DFT results

When elemental magnesium (P2/m) is calculated with r2SCAN+rVV10, the V/N is 24.5 Å³ per atom. In the lab, Mg (P63/mmc) shows a volume of 23.79 Å³/atom (diffraction). We ran r2SCAN+rVV10 on the (1 0 2) face of MgCdTe2 (I-42d) and found that its surface energy is 0.42 J/m2. We ran r2SCAN on the (01-12) face of rhombohedral divanadium trioxide and found that its E_ad (intact H2, r2SCAN) is -0.26 eV. When Pt4Br7F9 (Pm) is calculated with HSE06, the calculated bandgap is 1.66 eV. When InPa2O6 (P2_1/m) (no spin) is calculated with r2SCAN+rVV10, the V/N is 14.1 Å³ per atom. When NbO(AsO4) (P2_12_12_1) is calculated with HSE06, the calculated lowest direct bandgap is 4.30 eV. When Cd15SnGe16N32 (P1) is calculated with r2SCANh, the V/N is 13.1 Å³ per atom. We ran r2SCANh on Zn16SnSi15N32 (P1) and found that its E_f is -0.93 eV/atom. We ran r2SCAN+rVV10 on the (110) surface of orthorhombic ZnSiN2 (Pna21) and found that its ionization potential is 5.07 eV. We ran r2SCAN on the (0001) face of Pt3AgSn4 (P-3m1) and found that its surface energy is 0.71 J/m2. We ran r2SCAN+U on Mg11Mn6Fe6O32 (R32) and found that its calculated lowest direct bandgap is 2.15 eV. We ran HSE06 on Ge3SiO8 (I-42m) and found that its calculated bandgap is 4.82 eV. When the (1 0 1) face of titanium(IV) oxide (P2_1/m) is calculated with r2SCAN (remark: perhaps lowered by a distortion), the surface energy is 0.37 J/m2. In the lab, TiO2 (rutile, P42/mnm) shows a mean surface energy of 2.2 J/m² (calorimetry). We ran r2SCAN+rVV10 on CsK2Mg3F9 (Cmcm) and found that its G-modulus is 38 GPa and its Young's modulus is 95 GPa. When Ba2SrO(O2)2 (I4/mmm) is calculated with r2SCAN, the optical permittivity ε_opt is 3.50, the frequency of the lowest-lying optic mode at the zone centre is 56 1/cm and the frequency of the highest optical mode at the Γ point (LO–TO splitting included) is 946 1/cm. We ran r2SCAN on IrPd3Sb4 (P-3m1) and found that its density ρ is 10.17 g/cm³, its energy above the convex hull of competing phases is 55 meV per atom, its cohesive energy (E_coh) is 4.07 eV/atom and its D(E_F) is 0.44 per eV per atom.